A neutral vacant P site (Va(P)) (site 3 of 5) in In3Al3P5As in Pmm2 (24-atom cell) was studied in hybrid DFT (HSE06), where its theoretical maximum gap around the Fermi energy equals 0.788 eV and its theoretical E_LUMO − E_HOMO equals 0.000 eV.
Within hybrid DFT (HSE06), BaSc2Se4O12 in P-1 is found to have a theoretical maximum gap around the Fermi energy of 5.639 eV and a theoretical E_LUMO − E_HOMO of 5.639 eV.
Within hybrid DFT (HSE06), Ca2SiTe2Se2 in Cmmm (remark: doubtful: it includes the strain energy of another functional's geometry) is found to have a ΔEf of -1.01 eV per atom.
barium metatitanate in C2/c was studied in optPBE-vdW, where its theoretical band gap Eg equals 4.22 eV. When BaTiO3 (P4mm) is measured, the band gap is 3.1 eV (bulk).
Neutral W on the Ga site (W(Ga)) in WGa4 in Im-3m (25-atom cell, W-rich) was studied in DFT-PBEsol, where its defect formation energy equals 4.53 eV.
Within PBEsol+D3, the (010) face of Hg2ZnSeTe2 in Cm (4.4 Å film) is found to have an IP of 5.30 eV.
BaBiCuS3 in Cmcm was studied in hybrid DFT (HSE06), where its theoretical band gap Eg equals 2.34 eV.
Within DFT-PBEsol, LaNiO3 in C2/c (remark: doubtful) is found to have a total magnetic moment per atom of 0.00 μ_B/atom.
Within MACE-MPA-0 (machine-learned potential), a Pb substitutional on Sb (Pb(Sb)) (next to 3 Cd and 1 Sb) in Cd3Tl2Sb3 in P-1 (1 in 12) is found to have a substitutional energy of 0.54 eV.
Neutral Ni on the Zn site (Ni(Zn)) in HfNi2ZnAl4 in I4/mmm (32-atom cell, from the pure elements) was studied in r2SCAN+rVV10, where its defect formation energy equals 0.38 eV.
A (11-20) film of KCuTe (about 11 Å thick (on the ordered crystal's own axes)) was studied in DFT (r2SCAN), where its IP equals 3.99 eV.
Within r2SCAN+SOC, a Si substitutional on In (Si(In)) in Pd5In2Ge in Pbam (1 in 8) (remark: doubtful: it includes the strain energy of another functional's geometry) is found to have a substitutional energy of 0.15 eV.
A Ni substitutional on Ge (Ni(Ge)) in orthorhombic magnesium germanium nitride (1 in 8) was studied in B1WC (remark: doubtful: the run may have ended in a false, metastable or unconverged electronic or spin state), where its theoretical maximum gap around the Fermi energy equals 1.263 eV, its theoretical E_LUMO − E_HOMO equals 0.985 eV, its net μ_spin per cell equals 2 μB and its highest spin moment of any atom equals 1.268 μB. As measured, MgGeN2 (Pna21) has a band gap of 4.28 eV (film, optical transmittance).
Neutral Al on the Mg site (Al(Mg)) (next to 2 Cu and 10 Mg) in Mg14CuAl in P-6m2 (48-atom cell, from the pure elements) was studied in PET-OMat-S (machine-learned potential), where its defect formation energy equals 0.00 eV.
Within hybrid DFT (HSE06), the (11-20) face of Ge9C in R3m (5.8 Å film) is found to have a N(E) within ~0.2 eV of EF of 0.184 states/eV per atom.
A Gd substitutional on Nb (Gd(Nb)) in ilmenite-type lithium metaniobate in R-3 (1 in 8) was studied in DFT-PBEsol, where its theoretical maximum gap around the Fermi energy equals 3.439 eV and its theoretical E_LUMO − E_HOMO equals 3.439 eV. Experimentally, undoped LiNbO3 (R3c) has a band gap of 3.97 eV (optical absorption edge).
A Ba substitutional on K (Ba(K)) in RbK2I3 in Immm (1 in 10) was studied in rMS-RPBEl (remark: doubtful: it includes the strain energy of another functional's geometry), where its substitutional energy equals 1.33 eV.
The (001) face of RhCo in P2/m (18.9 Å film) was studied in DFT (LDA), where its N(E) within ~0.2 eV of EF equals 1.639 states/eV per atom, its spin polarization P close to the Fermi level equals -9.82 % and its highest spin moment of any atom equals 1.706 μB.
Within DFT (r2SCAN), the (010) surface of Cu2GeS2Se in Imm2 (22.4 Å film) is found to have an IP of 4.69 eV.
Within GAM, Sc2S2Se in Immm is found to have an average ε∞ of 8.361 and a polarization-averaged long-wavelength refractive index of 2.892.
Within DFT (r2SCAN), the (100) face of Pt2Pd8Bi in C2/m (6.9 Å film) is found to have an E_vac − EF of 5.16 eV.
A neutral Ga interstitial in Y6GaBi2 in P-62m (27-atom cell, from the pure elements) was studied in DFT (LDA) (remark: doubtful: it includes the strain energy of another functional's geometry), where its defect formation energy equals -1.07 eV.
Neutral Mg on the Ca site (Mg(Ca)) in Ca3Mg2Au3 in P63/mcm (32-atom cell, from the pure elements) was studied in DFT-PBEsol, where its defect formation energy equals 0.42 eV.
Ca3LaY3Te8 in R-3m was studied in DFT (r2SCAN), where its a equals 8.823 Å and its unit-cell parameter c equals 21.91 Å.